formula & space group & case & functional & remark & volume per atom [A^3/atom] & expt. \\
\hline
PbGeCSi & P3m1, no. 156 & at 3 GPa & rev-vdW-DF2 & - & 19 & - \\
Ge2SnS2Se & Imm2, no. 44 & - & LDA & - & 21 & - \\
PtReS4 & P2/m, no. 10 & at 4 GPa & rev-vdW-DF2 & - & 17 & - \\
VMoGeSi3 & Amm2, no. 38 & at 4.5 GPa & r2SCAN & - & 13 & - \\
Fe3Ni3Si2 & Pmmm, no. 47 & +2% isotropic strain within the (100) plane & PBE & - & 11 & - \\
LuScSi2O7 & C2, no. 5 & - & PET-OMAD-S (machine-learned potential) & - & 12 & - \\
ordered Ge0.5Si0.5O2 & P321, no. 150 & -0.8% isotropic strain within the (0001) plane & CHGNet 0.3.0 (machine-learned potential) & - & 17 & - \\
TlNa2 & P6/mmm & - & r2SCAN & - & 27 & TlNa2 (C2221): volume 30.14 Å³/atom (diffraction) \\
Ge4ScBi3Te10 & Pm & +0.75% biaxial strain in the (001) plane & PBEsol & - & 31 & - \\
SiO2 & C2/c & - & rigid-ion Morse (force field) & doubtful: it relaxed to a cell whose proportions differ from the given one's by over 8% & 13 & volume 17.22 Å³/atom (diffraction) \\
Ti2W2AlC3 & P3m1, no. 156 & - & PET-OMAD-S (machine-learned potential) & - & 12 & - \\
Ga2AlAsSb2 & Imm2, no. 44 & -2% isotropic strain within the (001) plane & PET-MAD-S 1.6 (machine-learned potential) & - & 26 & - \\
ordered Sc0.5In0.5N & Cm, no. 8 & - & RPBE & - & 16 & - \\
Mn6GaBi & P-6m2, no. 187 & uniaxial [0001] strain of -0.8% & PET-OMat-S (machine-learned potential) & - & 14 & - \\
Li2ThN2 & P-3, no. 147 & at 6 GPa & PBEsol & - & 12 & Li2ThN2 (P-3) at ambient pressure: volume 13.11 Å³/atom (diffraction) \\
TiSnO4 & Cmmm & - & PBE & - & 12 & - \\